First-principles data

## Ni2AuIn (P4/mmm)
HSE06 hybrid DFT results
density of states within about 0.2 eV of the Fermi energy: 0.174 states/eV per atom
Fermi velocity averaged over the Fermi surface: 6.996 10⁵ m/s

## Rh4NiCu5 (P3m1)
PET-OMat-S (machine-learned potential) results
cell volume per atom: 12.9 Å³ per atom

## Sn3Te2Se (R32)
DFT (PBEsol) results
elastic modulus C33: 119.7 GPa
elastic modulus C44: 19.19 GPa
Voigt-Reuss-Hill Poisson ratio ν_VRH: 0.350
longitudinal sound velocity vl (polycrystalline): 3.104 km/s
aggregate shear-wave velocity VS: 1.490 km/s
elastic-constant Debye temperature TD: 162.1 K

## Pt5Cu7 (Cm), on the lattice of Pt5Pd7
r2SCAN meta-GGA results
density of states within about 0.4 eV of the Fermi energy: 0.662 states/eV per atom

## Au5Sn (R32), -3% biaxial strain in the (11-20) plane
r2SCAN meta-GGA results
cell volume per atom: 18.3 Å³ per atom
experimental value: unstrained Au5Sn (R32): volume = 17.88 Å³/atom (diffraction)

## AgAlPbS4 (C2)
rSCAN results
directionally averaged hole effective mass (harmonic mean): 0.674 mₑ

## Co7CuNi2 (P3m1)
MACE-MPA-0 (machine-learned potential) results
lowest zone-center optical phonon frequency (negative if imaginary): 44.01 cm^-1

## FeRh2Zn (P4/mmm)
DFT (PBEsol) results
lowest zone-center optical phonon frequency (negative if imaginary): 148.5 cm^-1

## V4MnRu (P4/mmm), +1.5% shear strain between [100] and [001]
r2SCAN meta-GGA results
density of states within about 0.2 eV of the Fermi energy: 0.569 states/eV per atom
energy relative to the unstrained structure: 0.870 meV/atom
shear stress τ: 1.475 GPa

## Fe2NiB3 (R32)
r2SCAN meta-GGA results
remark: doubtful: a missing or small moment may come from starting with too little spin, or none
cell volume per atom: 8.3 Å³ per atom

## barium aluminum niobate (Ba2AlNbO6) (Fm-3m), biaxially strained by +1% in the (111) plane
r2SCAN meta-GGA results
remark: doubtful: the result may have an error that comes from the set-up or the analysis
directionally averaged hole effective mass (harmonic mean): 1.320 mₑ

## V2Au (C2/m), biaxially strained by -0.5% in the (100) plane
SevenNet-0 (machine-learned potential) results
energy relative to the unstrained structure: 0.284 meV/atom
half-trace of the in-plane stress tensor (compression negative): -0.623 GPa

## GdLiS2 (R-3m)
DFT (PBEsol) results
crystal density: 4.734 g cm⁻³
average distance from each atom to its closest neighbor: 2.710 angstrom
lattice parameter along the a axis: 3.907 angstrom
unit-cell parameter c: 18.17 angstrom
mean distance d_avg of the 6 nearest atoms from the Li site: 2.703 angstrom

## CuGa2AsSe2 (I-4m2)
PET-MAD-S 1.6 (machine-learned potential) results
lowest zone-center optical phonon frequency (negative if imaginary): 61.81 cm^-1

## Cu2Sn3GeTe6 (C2/m)
DFT (PBEsol) results
density of states within about 0.4 eV of the Fermi energy: 0.356 states/eV per atom

## Al2Hf2O7 (C2/m)
DFT (PBEsol) results
CBM effective mass: 0.51 mₑ